- PdAg3 (I4/mmm): PET-OMat-S (machine-learned potential) volume 17.1 Å^3/atom
- Sb2O3 (Fdd2): PET-OMat-S (machine-learned potential) volume 26.1 Å^3/atom [lab value: Sb2O3 (Fd-3m): volume 17.10 Å³/atom (diffraction)]
- Sn2SiGeO8 (Pmmm), +1% biaxial strain in the (001) plane: GGA-PBEsol volume 10.7 Å^3/atom
- β-PtTi, at 9 GPa: CHGNet 0.3.0 (machine-learned potential) volume 15.2 Å^3/atom [lab value: PtTi (Pm-3m) at ambient pressure: volume 16.26 Å³/atom (diffraction)]